DFT results

Calculations on cubic NaAu (space group Fd-3m) with GGA-PBE yield a calculated bandgap of 0.00 eV. When BaSe (Fm-3m) at ambient pressure is measured, the highest zone-centre phonon is 100 cm⁻¹ (infrared reflection TO mode). With GGA-PBEsol, we obtain for rock-salt BaSe (space group Fm-3m) (at 3 GPa) (remark: without LO-TO splitting) a highest Γ-point phonon frequency of 122 cm^-1. Experimentally, ScGa3 (Pm-3m) has a volume of 17.17 Å³/atom (diffraction). Calculations on AuCu3-type ScGa3 with r²SCAN yield a V/N of 17.0 Å³/atom. When unstrained TiCd (P4/nmm) is measured, the volume is 18.88 Å³/atom (diffraction). Calculations on tetragonal TiCd (space group P4/nmm) (biaxially strained by +3% in the (001) plane) with PET-MAD-S 1.6 (machine-learned potential) yield a V/N of 19.2 Å³/atom. With PET-OMat-S (machine-learned potential), we obtain for rhombohedral VNbCN (space group R3m) a V/N of 10.2 Å³/atom. When Sr3NSb (Pm-3m) is measured, a = 5.173 Å (cubic antiperovskite). Calculations on antiperovskite Sr3NSb (space group Pm-3m) with GGA-PBEsol yield an a-axis lattice constant of 5.130 Å, a mass per unit volume of 4.903 g/cc, an avg. NN distance r_NN of 2.778 Å, a shortest N–neighbor distance in the first coordination shell of 2.565 Å and a distance from nitrogen to the furthest atom in its first coordination sphere of 2.565 Å. With r²SCAN, we obtain for tetragonal Ti2HfCN2 (space group I4/mmm) a K_0 of 269 GPa. With r²SCAN, we obtain for ScAlN2 (space group P4/nmm) (+2.4% biaxial strain in the (001) plane, other dimensions held) an E(ε) − E(0) of 16.35 meV atom⁻¹ and a half-trace of the in-plane stress tensor (compression negative) of 10.55 GPa. With PET-OMAD-S (machine-learned potential), we obtain for trigonal HfTiCN (space group P3m1) a G_VRH of 59.10 GPa, a Young's modulus (Voigt–Reuss–Hill average) of 162.8 GPa, an elastic constant C11 of 403.1 GPa, an elastic constant C12 of 128.8 GPa, an elastic constant C13 of 75.74 GPa and an elastic constant C33 of 641.8 GPa. Experiment gives unstrained SiC (24-layer polytype, R3m) a volume of 10.37 Å³/atom (diffraction). Calculations on SiC (space group P3m1) (-2% uniaxial strain along [1-100]) with GFN1-xTB (tight binding) yield a V/N of 11.4 Å³/atom. In the lab, Zn (P63/mmc) shows a volume of 15.21 Å³/atom (diffraction). With PET-OMAD-S (machine-learned potential), we obtain for hcp Zn (space group P63/mmc) a V/N of 14.2 Å³/atom. With GGA-PBE, we obtain for tetragonal ScInN2 (space group P4/mmm) a formation energy from the elements of -0.72 eV atom⁻¹. With LDA+SOC, we obtain for tetragonal TiTaRhAl (space group P4mm) (remark: doubtful: it includes the strain energy of another functional's geometry) a formation energy from the elements of -0.45 eV atom⁻¹. With PET-OMAD-S (machine-learned potential), we obtain for MoAl5 (space group P6322) a G_VRH of 93.33 GPa, a Young's modulus (Voigt–Reuss–Hill average) of 224.9 GPa, an elastic constant C11 of 235.5 GPa, an elastic constant C12 of 62.34 GPa, an elastic constant C13 of 68.68 GPa and an elastic constant C33 of 275.5 GPa. Calculations on tetragonal SnGeSi4 (space group I-4m2) with GGA-PBEsol yield an a-axis lattice constant of 3.989 Å, a cell length c of 17.01 Å, a mass per unit volume of 3.725 g/cc, an avg. NN distance r_NN of 2.413 Å, a shortest Sn–neighbor distance in the first coordination shell of 2.550 Å and a distance from tin to the furthest atom in its first coordination sphere of 2.550 Å. With GGA-PBEsol, we obtain for tetragonal CsKH2F4 (space group I422) a directionally averaged hole effective mass (harmonic mean) of 2.915 mₑ and a highest Γ-point phonon frequency of the simulation cell of 1773 cm^-1.